Computed values

When Zr2CuAs4 (P-4m2) (biaxially strained by +0.75% in the (001) plane) is calculated with HISS, the average volume per atom is 18.4 Å³/atom. When Mg5CdTeS2Se3 (Pmm2) is calculated with r²SCAN, the electron effective mass is 0.30 m_0. We ran GGA-PBEsol on NaNbS2 (P63/mmc) and found that its average volume per atom is 17.5 Å³/atom. Experiment gives it a volume of 17.81 Å³/atom (diffraction). We ran r²SCAN on ZrSnO4 (C2/m) and found that its max. Γ phonon freq. (computed cell) is 852.5 cm⁻¹ and its mixing enthalpy with respect to C2/m SnO2 and C2/m ZrO2 is -16.32 meV/atom. We ran r2SCAN+SOC on W2MoC2Si (Amm2) and found that its density of states within about 0.2 eV of the Fermi energy is 0.401 states/eV per atom. When TaNb5Si2 (P-4m2) is calculated with GGA-PBEsol, the compression modulus is 198 GPa. When SrLaAgSe3 (Cmcm) is calculated with HSE12+SOC, the calculated minimum vertical band gap is 2.782 eV. We ran PET-OMat-S (machine-learned potential) on YAuSi (P-62m) and found that its average volume per atom is 19.8 Å³/atom. Measurements on YAuSi (P63mc) find a volume of 20.03 Å³/atom (diffraction). We ran rVV10 on ZrTiS4 (P2/m) and found that its average volume per atom is 21.3 Å³/atom. We ran HSE on Mg2Mn3O8 (P63mc) and found that its average volume per atom is 10.1 Å³/atom. We ran r²SCAN on lithium thioindate (P-4m2) and found that its directional harmonic mean hole mass ⟨1/m_h*⟩⁻¹ is 0.644 m_0. When MgCu2SiS2Te2 (C2) is calculated with r²SCAN, the E_f is -0.56 eV/atom. When Rb2AlH5 (P4/mmm) (constrained to the Cs2AlH5 lattice) is calculated with HSE (remark: without LO-TO splitting), the ω_max(Γ) is 1465 cm⁻¹. We ran r²SCAN on SrRu2SiGe (I4mm) and found that its density of states within about 0.4 eV of the Fermi energy is 0.407 states/eV per atom, its max. Γ phonon freq. (computed cell) is 394.0 cm⁻¹ and its mixing enthalpy with respect to I4/mmm SrRu2Ge2 and I4/mmm SrRu2Si2 is -3.970 meV/atom. We ran HSE on TiAg2Au (I4/mmm) (remark: doubtful: it relaxed to a cell whose proportions differ from the given one's by over 8%) and found that its net spin moment is 0.45 μB/atom. When Rb2MnPbS4 (I-42m) is calculated with SevenNet-l3i5 (machine-learned potential) (remark: not the ground state; doubtful: this method may have relaxed the cell to another structure than the given one), the average volume per atom is 28.9 Å³/atom.